monoclinic In2AgCuS3Te (Cm) / MACE-MPA-0+D3(BJ) (machine-learned potential) / volume 24.6 Å³/atom
trigonal ordered MnSe0.5Te0.5 (P3m1) / r²SCAN+SOC (remark: not the ground state) / net magnetic moment 2.50 μB/atom
monoclinic HfCa3Sr3O8 (C2/m), [001] axis strained uniaxially by -2% / r²SCAN / mean electron effective mass 0.67 m_e
tetragonal MnFeBaP2 (I-4m2) / HSE06 (remark: doubtful: this method may have relaxed the cell to another structure than the given one) / volume 21.2 Å³/atom
Ge2Si3 (Imma), +2% biaxial strain in the (010) plane, other dimensions held / HSE06 / theoretical band gap 0.99 eV
trigonal Al3Au2 (P-3m1) / PET-OMAD-S (machine-learned potential) / elastic constant C11 143.2 GPa / elastic constant C12 106.9 GPa / elastic constant C13 69.57 GPa / elastic constant C33 129.1 GPa / elastic constant C44 2.59 GPa
monoclinic Cd3S2Te (Cm) / r²SCAN / mean electron effective mass 0.12 m_e
orthorhombic Sc5AsTe4 (Immm) / PBEsol / elastic Debye temperature 281.2 K
beta-cristobalite SiO2 (I-42d), +1.2% biaxial strain in the (100) plane / optB88-vdW / hole mass (harmonic mean over directions) 2.442 m_e
B1 SrS / MACE-MPA-0 (machine-learned potential) / volume 27.8 Å³/atom; vs measured: volume = 27.27 Å³/atom (diffraction)
hexagonal Ga3AuSc3Ge2 (P-62m) / HSE06 / volume 18.1 Å³/atom
hexagonal YbCsS2 (P63/mmc) / PBEsol / bulk modulus 48 GPa
trigonal CrNa3Cl6 (P-31c) / PBE0 / net magnetic moment 0.30 μB/atom
tetragonal PdCaBN (P4/nmm) / PBEsol / volume 13.2 Å³/atom
monoclinic In4Pd5Ni (C2/m), at the lattice parameters of NiAu5In4 / r²SCAN / mean distance to the nearest neighbour 2.737 Å / mean distance from the Pd site to its first shell of neighbours 2.836 Å
Y4C2SeS (R3m) / SevenNet-0 (machine-learned potential) / formation energy -1.21 eV/atom